Calculated properties

Task: estimate the TM result for tetragonal Y₂SbTe [P4/mmm, no. 123].
Answer: density of states within about 0.2 eV of the Fermi level 0.379 states/eV per atom and mean Fermi velocity 7.115 10⁵ m/s

Q: What does r2SCAN+D3(BJ)-ATM give for a neutral Si-site vacancy in triclinic Pd₃Sr₃Si [P-1, no. 2] (28-atom supercell) (remark: doubtful: the average over energy may be far from the value at the Fermi level itself, and can even change the other way)?
A: The density of states within about 0.4 eV of the Fermi level is 0.439 states/eV per atom.

Task: estimate the LDA+U result for PuCl3 [P63/m].
Answer: largest spin moment on one atom 4.780 μB

Task: estimate the r2SCAN+D3(BJ) result for triclinic CuS₂C₂O₆F₆ [P-1, no. 2].
Answer: lattice constant a 4.748 Å, lattice constant b 4.911 Å, lattice constant c 10.59 Å, density 2.826 g/cm³, mean distance to the nearest neighbour 1.424 Å and mean spacing of the layers 10.31 Å
Experimentally, CuS2C2O6F6 (P-1) has a = 4.99 Å (synchrotron X-ray powder diffraction, on the paper's own axes).

Task: estimate the PET-MAD-S 1.6 (machine-learned potential) result for tetragonal Li₂NaTeF [P4/mmm, no. 123].
Answer: volume 16.8 Å³/atom

Q: What does SOGGA give for tetragonal Rh₄WMg₃ [I4/mmm, no. 139] (remark: doubtful: it includes the strain energy of another functional's geometry)?
A: The formation energy is -0.36 eV/atom.

Task: estimate the BEEF-vdW result for tetragonal AgCo₅Ti₄ [P4/mmm, no. 123] (remark: doubtful: it includes the strain energy of another functional's geometry).
Answer: formation energy -0.24 eV/atom

Q: What does DFT (LDA) give for a neutral P vacancy (site 6 of 6) in In3AlNP3 [Cm] (48-atom cell, from the pure elements) (remark: doubtful: it includes the strain energy of another functional's geometry)?
A: The formation energy is 2.08 eV.

Q: What does vdW-DF3-opt1 give for the tetragonal ZnNiBaAs₂(100) surface [I-4m2, no. 119] (4.1 Å thick film) (remark: doubtful: it includes the strain energy of another functional's geometry)?
A: The surface energy is 0.79 J/m2.

Q: What does r2SCAN-L give for rhombohedral Ti₃MgO₆ [R-3, no. 148]?
A: The mean electron effective mass is 1.77 m_e.

Q: What does DFT-PBEsol give for cubic In₂O₃?
A: The formation energy is -1.65 eV/atom.
Experiment gives it a formation enthalpy of -926 kJ/mol (bixbyite).

Q: What does DFT (r2SCAN) give for Hf substituting for Ta (site 1 of 3) in Ta6MoC7 [C2/m] (1 in 18) (remark: doubtful)?
A: The substitution energy is -0.91 eV.

Task: estimate the DFT-PBEsol result for BaAg4Zn4 [I4/m].
Answer: bulk modulus 70 GPa

Task: estimate the r2SCAN+D3(BJ)+SOC result for monoclinic VNbTa₂S₁₀ [Pm, no. 6].
Answer: energy of mixing from Nb3VS10 and Ta3VS10 in the Pm structure -1.073 meV/atom

Q: What does r2SCAN+rVV10 give for the orthorhombic NiRhNb(100) surface [Amm2, no. 38] (13.5 Å thick film)?
A: The density of states within about 0.2 eV of the Fermi level is 0.657 states/eV per atom.

Q: What does DFT-PBEsol give for tetragonal SnPbSr₂O [P4/mmm, no. 123]?
A: The elastic Debye temperature is 232.1 K.